DFT results

SCAN+rVV10 gives rhombohedral Sb2Te3 [R-3m] (+1.6% uniaxial strain along [1-100]) a calculated band-gap energy of 0.0 eV. In experiments on unstrained Sb2Te3 (R-3m), the band gap is 0.3 eV (300 K). SCAN+rVV10 gives KRbO$_2$ [C2/c] a ΔE$_f$ of -1.3 eV atom⁻¹. r²SCAN predicts that Ga$_2$InAlN$_3$As [Cm] has a ΔE$_f$ of -0.4 eV atom⁻¹. GGA-PBEsol gives MgMo2O4 [Fd-3m] (remark: without LO-TO splitting) an ω$_{max}$(Γ) of 749 cm^-1. MACE-MPA-0+D3(BJ) (machine-learned potential) predicts that Sc$_2$ZnGeO$_6$ [P$\bar{3}$m1] (remark: without LO-TO splitting) has an ω$_{max}$(Γ) of 703 cm^-1. WC predicts that Au$_3$WMg$_2$ [P4/mmm] has a DOS within ~0.2 eV of E$_F$ of 0.446 states/eV per atom. TASK predicts that ScInAlN3 [P3m1] has an average electron effective mass of 0.61 m0. DD-r²SCANH gives ZnMgO$_2$ [P$\bar{3}$m1] (-0.5% [0001] uniaxial strain) a calculated lowest direct band-gap energy E$_{dir}$ of 4.872 eV. When ZnMgO2 (alloy, P63mc) is measured, the band gap is 4.5 eV (film). r²SCAN+D3(BJ)-ATM predicts that YLuV2O8 [I-4] (remark: without LO-TO splitting) has an ω$_{max}$(Γ) of 849 cm^-1. HSE gives AlSiP [P3m1] (-4.5% [0001] uniaxial strain) a calculated band-gap energy of 1.3 eV. GGA-PBEsol predicts that BaInO6I [P312] has a mean atomic volume of 16 Å³ per atom. MS2 predicts that ZrVAl2 [I4/mmm] (remark: doubtful: it includes the strain energy of another functional's geometry) has a ΔE$_f$ of -0.3 eV atom⁻¹. GGA-PBEsol gives Cu$_2$CoSrO$_4$ [P4/mmm] (remark: without LO-TO splitting) an ω$_{max}$(Γ) of 591 cm^-1. B3LYP predicts that TlKO$_2$ [R$\bar{3}$m] has a lowest ω$_{opt}$(Γ) (< 0 if imaginary) of 98.17 cm^-1. GGA-PBEsol gives Ni$_3$Sr$_2$ [P$\bar{3}$m1] a DOS within ~0.2 eV of E$_F$ of 0.871 states/eV per atom, a Voigt–Reuss–Hill shear modulus of 19.19 GPa, a Young's modulus E in the Hill approximation of 49.70 GPa, an elastic modulus C$_{11}$ of 127.3 GPa, an elastic modulus C$_{12}$ of 40.58 GPa and an elastic modulus C$_{13}$ of 7.09 GPa. r²SCAN gives Pb$_2$HfGeO$_8$ [Cmm2] a hole effective mass (harmonic mean over directions) of 1.829 m0, a Voigt–Reuss–Hill shear modulus of 83.58 GPa, a Young's modulus E in the Hill approximation of 218.5 GPa, a Poisson's ratio (Hill) of 0.307 and a speed of sound (longitudinal, polycrystalline) of 5.818 km s⁻¹.